Simulation summary

| crystal | symmetry | system | functional | remark | result | expt. |
|---|---|---|---|---|---|---|
| ordered Cd0.25Zn0.75O | No. 115 | -2.25% biaxial strain in the (001) plane | HSE06 | - | 589 nm reflectivity 13.10 %; index of refraction n for 589 nm light 2.078; extinction coefficient at 589 nm 0.302; index of refraction n for 193 nm light 1.868; extinction coefficient at 193 nm 0.353 | - |
| In4BAs4Sb | No. 160 | - | PET-MAD-S 1.6 (machine-learned potential) | without LO-TO splitting | maximum zone-center phonon frequency (no LO-TO splitting) 613 cm⁻¹ | - |
| SrLi2Au2Al2 | No. 166 | - | PET-OMat-S (machine-learned potential) | - | elastic stiffness c44 6.26 GPa; ν_VRH 0.364; aggregate compressional wave velocity VP 3.076 km s⁻¹; isotropic aggregate VS 1.423 km s⁻¹; ΘD (elastic) 172.4 K | - |
| MgSnO2 | No. 74 | - | HSE06+D3 | - | calculated energy gap 2.42 eV | - |
| CaPAsO6 | No. 149 | on the lattice of CaSbAsO6 | HSE06 | - | calculated energy gap 4.00 eV | - |
| BaCuZn2 | R3m | - | GGA-PBEsol | - | heat of formation -0.14 eV/atom | - |
| TaTiP | No. 62 | - | PET-OMat-S (machine-learned potential) | - | lowest zone-center optical phonon frequency (negative if imaginary) 81.55 cm⁻¹ | - |
| Ag3CuAl2 | Amm2 | - | GGA-PBEsol | - | theoretical density 8.008 g cm⁻³; mean nearest-neighbour (NN) spacing 2.686 Å; unit cell dimension a 4.411 Å; lattice parameter b 2.980 Å; c 13.92 Å; mean Al-site bond distance (CN = 12) 2.791 Å | - |
| VW2Si6 | No. 71 | at 12 GPa | GGA-PBEsol | - | atomic volume 12.5 A^3/atom | - |
| TiMo2Se6 | No. 156 | - | rev-vdW-DF2 | - | heat of formation -0.79 eV/atom | - |
| InAl7N2P6 | No. 25 | -2.4% uniaxial strain along [010] | r²SCAN | - | first-shell Al bond distance (max.) 2.387 Å; average lateral strain 0.654 % | - |
| SrYMg4Pt2 | No. 38 | +1% uniaxial strain along [100] | r²SCAN | - | first-shell Y bond distance (max.) 3.494 Å; average lateral strain -0.292 % | - |
| RbTaP2O8 | No. 12 | +0.5% uniaxial strain along [001] | HSE06 | doubtful | electron effective mass 1.11 m_0 | - |
| FeCo4Sn5 | No. 123 | - | r²SCAN | - | heat of formation 0.30 eV/atom | - |
| BiOF | No. 166 | - | DD-r2SCANH | - | calculated energy gap 4.69 eV | BiOF (P4/nmm): band gap = 3.4 eV |
| dhcp Al | No. 194 | - | LDA | - | atomic volume 15.9 A^3/atom | Al (Fm-3m): volume = 16.41 Å³/atom (diffraction) |
| CaFeIrGe2 | No. 119 | -0.75% biaxial strain in the (100) plane | HSE06 | - | magnetization M 0.64 μB per atom | - |
| SrAu2Ga2 | No. 129 | - | HSEsol+SOC | - | atomic volume 20.7 A^3/atom | - |
| ordered Sn0.75Ge0.25Se | No. 160 | - | r²SCAN | - | unit cell dimension a 8.411 Å; c 10.62 Å; theoretical density 5.702 g cm⁻³; mean nearest-neighbour (NN) spacing 2.730 Å; shortest Ge–X distance (X in the first shell) 2.612 Å; first-shell Ge bond distance (max.) 2.612 Å | - |
| Hf5Ru3 | P4/mmm | on the lattice of Ti5Ru3 | PET-OMAD-S (machine-learned potential) | - | polycrystalline shear modulus in the Voigt-Reuss-Hill approximation 135.3 GPa; Young's modulus (Voigt–Reuss–Hill average) 357.7 GPa; elastic stiffness c11 536.6 GPa; elastic stiffness c12 239.2 GPa; elastic stiffness c13 249.5 GPa; elastic stiffness c33 468.7 GPa | - |
| V2NbCu3 | No. 123 | - | SevenNet-0 (machine-learned potential) | - | elastic stiffness c44 98.57 GPa; ν_VRH 0.375; aggregate compressional wave velocity VP 4.936 km s⁻¹; isotropic aggregate VS 2.209 km s⁻¹; ΘD (elastic) 310.9 K | - |
| P2Se3 | P-3m1 | on the lattice of As2Se3 | HSE06+D3(BJ) | - | calculated minimum direct energy gap 0.782 eV | - |
| Sc4ZrFe5 | P4/mmm | - | MACE-MPA-0 (machine-learned potential) | - | elastic stiffness c44 38.67 GPa; ν_VRH 0.328; aggregate compressional wave velocity VP 5.543 km s⁻¹; isotropic aggregate VS 2.803 km s⁻¹; ΘD (elastic) 373.6 K | - |
| Sr2Au6In | No. 225 | at 2 GPa | r²SCAN | - | electronic DOS in a window of about ±0.2 eV centered on the Fermi energy 0.226 states/eV per atom | - |